Simulation summary

HSE06 run on MoLa6O12 (R-3) finished: calculated bandgap = 3.69 eV
HSE06 run on MoPaO5 (C2/c) finished: calculated bandgap = 1.14 eV
HSE06 run on GaTlTe2 (I4/mcm) finished: calculated bandgap = 0.90 eV; vs measured: band gap 1.2 eV (indirect)
HSE06 run on Ta7LuO19 (P-6c2) finished: calculated bandgap = 4.86 eV
HSE06 run on MgS2C2N2 (C2/m) finished: calculated bandgap = 5.10 eV
HSE06 run on MnI2·2H2O (C2/m) finished: calculated bandgap = 3.89 eV
r²SCAN+rVV10 run on MgAg2GeTe4 (I-42m) finished: calculated bandgap = 0.35 eV
r²SCANh run on Ba3MgSb2O9 (P63/mmc) finished: calculated bandgap = 4.82 eV
G0W0 with spin-orbit coupling run on TaTe4I (P-1) finished: calculated bandgap = 0.58 eV
r2SCAN run on SnZn2GeN4 (I-4) finished: calculated bandgap = 1.16 eV
HSE06 run on ScSI (Pmmn) finished: calculated bandgap = 2.64 eV
r2SCAN run on Eu2AsI (R-3m) finished: calculated bandgap = 0.00 eV
HSE06 run on RuMgO4 (P2/c) finished: calculated bandgap = 1.40 eV
GW (G0W0 from r²SCAN) run on SnZrO4 (P2/c), start: r²SCAN finished: calculated bandgap = 5.77 eV
HSE06+D3 run on GeIBr (P3m1) finished: calculated bandgap = 2.75 eV
HSE06 run on Ga2InN3 (Cmc2_1) finished: calculated bandgap = 2.15 eV
HSE06 run on Al2FeSe4 (P-3m1) finished: calculated bandgap = 1.99 eV
HSE06 run on NbTi4Bi7O21 (C2) finished: calculated bandgap = 3.80 eV
r2SCAN run on Ca3SrO4 (Pm-3m) finished: calculated bandgap = 3.90 eV
HSE06 run on hexagonal La2O2S (P-3m1) finished: calculated bandgap = 4.10 eV
r²SCAN+rVV10 run on Mg4HgS5 (R-3m) finished: calculated bandgap = 1.25 eV
HSEsol run on TiTbO3F (C2/m) (remark: 4f levels left out) finished: calculated bandgap = 5.34 eV
DD-RSH-CAM with spin-orbit coupling run on PtCaTeO6 (P312) finished: calculated bandgap = 5.55 eV
r2SCAN run on CrSBr (F-43m) finished: calculated bandgap = 1.34 eV; vs measured: CrSBr (Pmmn): optical gap 1.37 eV (20 K, exciton resonance from polarised reflectance)
r²SCANh run on Zn2HgSe3 (Cc) finished: calculated bandgap = 1.42 eV
G0W0 with spin-orbit coupling run on MgSrSi (Pnma) finished: calculated bandgap = 0.45 eV
r2SCAN run on Y2CdPb3 (Cmmm) finished: calculated bandgap = 0.00 eV
r²SCANh run on SnPb3Te4 (P4/mmm) finished: calculated bandgap = 0.85 eV
an optimally tuned hybrid with spin-orbit coupling run on Cd3Te2Se (Cc) finished: calculated bandgap = 1.61 eV
HSE06 run on YInB2O6 (R-3) finished: calculated bandgap = 5.82 eV
HSE06 run on Zn2GeTe4 (I-4) finished: calculated bandgap = 1.14 eV
HSE06 run on HoBiO3 (R3c) (remark: 4f levels left out) finished: calculated bandgap = 4.28 eV